First-principles data

Compound & Symmetry & Case & Functional & Computed bandgap energy [eV] & measured \\
\hline
Fr2BaCl4 & I4/mmm & - & PBEsol & 4.35 & - \\
AuCaF$_{5}$ & P$\bar{1}$ & - & HSE06 & 4.54 & - \\
Mg$_{3}$SrGe$_{2}$ & Pn$\bar{3}$m & - & HSE06 & 0.51 & - \\
Li$_{2}$PtO$_{3}$ (lithium platinate) & C2/m & - & PBEsol & 1.98 & band gap 2.3 eV (UV-visible reflectance) \\
SnZnTi$_{2}$ & I4/mmm & - & LAK & 0.00 & - \\
GaAgGeSe$_{4}$ & I$\bar{4}$ & uniaxial strain ∥ [100]: +2.4% & r2SCAN+D3(BJ)-ATM & 1.60 & unstrained Ag0.5Ga0.5Ge0.5Se2 (alloy, I-42d): band gap 1.86 eV \\
Au3VSSe3 & R3m & - & MN12-L & 0.23 & - \\
Ta2Ru3VN6 & P-6m2 & - & optPBE-vdW & 0.00 & - \\
Ba3GeO5 & P-43m & - & DD-RSH-CAM & 5.38 & - \\
ZrCaGeO$_{5}$ & C2/c & +1.6% biaxial strain parallel to (001), zero out-of-plane strain & PBEsol & 3.65 & - \\
Rh$_{2}$Cu & P$\bar{3}$m1 & in the IrRh$_{2}$ lattice & HSE06 & 0.00 & - \\
Al$_{2}$Au$_{2}$Se$_{3}$S & P1 & - & DD-RSH-CAM & 1.86 & - \\